rhombohedral GaBAsSb (space group R3m), (11-20) surface, 5.7 Å film
functional: DFT (LDA)
mean distance to the nearest neighbour: 2.178 Å
distance between the film's outermost nuclei: 4.439 Å
shortest distance between two atoms: 1.999 Å

rhombohedral Al2O3 (space group R3m), N replacing O (site 2 of 3), under -2% of biaxial strain in the (0001) plane, 4.76% N
functional: DFT-PBE
net spin moment of the cell: 0.998 μB
largest spin moment on one atom: 0.512 μB

WP2 (space group Cmc21), (010) surface, 11.1 Å film
functional: BLYP
surface energy: 1.0 J/m2

WC-type NbN (space group P-6m2), C replacing N, 1 in 18
functional: SevenNet-0 (machine-learned potential)
substitution energy: 1.7 eV

orthorhombic MoWGeSi3 (space group Amm2), neutral Mo-on-Ge antisite, 36-atom cell
functional: DFT-r2SCAN
remark: doubtful
density of states within about 0.4 eV of the Fermi level: 0.257 states/eV per atom

monoclinic InAl5N6 (space group C2/m)
functional: SCAN
remark: doubtful: it includes the strain energy of another functional's geometry
formation energy: -1.1 eV/atom

β-Si3N4 (space group P63/m), Se replacing N (site 1 of 2), 1 in 16
functional: DFT-PBE
lattice constant a: 7.843 Å
lattice constant c: 2.964 Å
mean distance from the doped site to its 3 nearest neighbours: 2.316 Å
change in volume per atom: 5.206 %

InSbSe3 (space group R3m)
functional: PET-OMAD-S+D3(BJ) (machine-learned potential)
shear modulus (Hill average): 21.38 GPa
Young's modulus (Hill average): 56.07 GPa
elastic constant C11: 87.34 GPa
elastic constant C12: 39.87 GPa
elastic constant C13: 34.14 GPa
elastic constant C33: 62.19 GPa

tetragonal Co3Fe2 (space group I4/mmm), (0 0 1) surface, 7.1 Å film
functional: PW91
magnetic moment: 2.1 μB/atom

trigonal SnHgN2 (space group P3m1)
functional: DFT-PBEsol
computed band gap: 0.0 eV

In4As3P (space group P-43m), neutral P vacancy, 32-atom cell, from the pure elements
functional: DFT-PBEsol
remark: doubtful: it includes the strain energy of another functional's geometry
formation energy: 2.7 eV

diamond-cubic Ge (space group Fd-3m), (001) surface, 5.7 Å film, hydrogen-capped
functional: MACE-MPA-0 (machine-learned potential)
surface energy relative to the bulk and H2 molecules: 0.561 J/m²

orthorhombic BAl2P2As (space group Imm2), (1 0 0) surface, 9.2 Å film
functional: PBE+D3(BJ)
computed smallest direct gap: 1.064 eV

rhombohedral BiW6Hf6Sb3 (space group R3)
functional: PET-OMAD-S (machine-learned potential)
shear modulus (Hill average): 74.72 GPa
Young's modulus (Hill average): 195.8 GPa
highest zone-centre vibration of the computed cell: 213.5 cm⁻¹
energy of mixing from Hf3W3Sb2 and Hf3W3Bi2 in the R32 structure: -0.798 meV/atom

orthorhombic WNbO4 (space group Cmmm), (1 0 0) surface, 10.6 Å film
functional: DFT-PBE
density of states within about 0.2 eV of the Fermi level: 0.483 states/eV per atom

monoclinic SnHfO4 (space group P21/m)
functional: DFT-r2SCAN
shortest distance between two atoms: 2.012 Å

triclinic SnSi3 (space group P1)
functional: DFT-PBEsol
mean distance from Sn to its 4 nearest neighbours: 2.622 Å

trigonal Al3In2ScN6 (space group P31m), (10-10) surface, 9.8 Å film
functional: DFT-PBEsol
surface energy: 1.5 J/m2

MgGeO3 (space group C2/m), neutral Ge-on-Mg antisite, 30-atom cell, from the pure elements
functional: PBE+D3
remark: doubtful: it includes the strain energy of another functional's geometry
formation energy: 5.0 eV

Heusler SnTiRu2 (space group Fm-3m)
functional: PET-OMAD-S (machine-learned potential)
volume: 15 Å³/atom

rhombohedral SnCdTe3 (space group R3m)
functional: PET-OMat-S (machine-learned potential)
bulk modulus: 42 GPa

SnAuLi, (10-10) thin film, about 8 Å thick, with Sb for the outermost Sn
functional: RPBE
remark: doubtful
work function: 4.3 eV

SnSeO4, 2D form
functional: optB88-vdW
ionization potential: 8.2 eV

cubic SnLa3 (space group Pm-3m), Al replacing Sn, 1 in 8
functional: PW91
density of states within about 0.4 eV of the Fermi level: 1.230 states/eV per atom

trigonal Al2GaP3 (space group P3m1)
functional: PET-OMat-S+D3(BJ) (machine-learned potential)
volume: 20 Å³/atom

rhombohedral BiBa6Na2SbO12 (space group R-3)
functional: MACE-MPA-0 (machine-learned potential)
formation energy: -2.3 eV/atom

H4PF (space group P63mc), Se substituting for F, 1 in 6
functional: DFT-PBEsol
net spin moment of the cell: 1 μB

periclase (MgO), (0 0 1) surface, 8.5 Å film
functional: DFT-HSE06
electron affinity: 1.5 eV
measured: MgO (rocksalt, Fm-3m): electron affinity = 0.85 eV (300 K)

HfTiN2 (space group P4/nmm)
functional: DFT-PBE
lattice constant a: 3.127 Å
lattice constant c: 8.824 Å
density: 9.790 g/cm³
mean distance to the nearest neighbour: 2.119 Å
shortest distance between two atoms: 2.058 Å

tetragonal AlInSb2 (space group P-4m2)
functional: PET-MAD-S 1.6+D3(BJ) (machine-learned potential)
bulk modulus: 48 GPa

α-MgH2 (space group P42/mnm), (100) surface, 6.8 Å film
functional: DFT-PBE
surface energy: 0.6 J/m2

cubic antiperovskite Ca3NSb
functional: DFT-r2SCAN
volume: 23 Å³/atom
measured: volume = 22.87 Å³/atom (diffraction)